DFT results

crystal  space group  system  method  computed G₀W₀ gap [eV]  measured
SnInF3  #19  against: Si  G0W0@r2SCAN  3.75  -
Li2TiTeO6  Pnn2  -  G0W0@r2SCAN  4.86  band gap 3.67 eV
alphaII-oxovanadium(V) phosphate  -  -  G0W0@r2SCAN  4.00  -
orthorhombic caesium lead chloride  #62  -  G0W0@r2SCAN  4.34  -
CdNa2Cl4  #55  -  G0W0@r2SCAN  6.53  -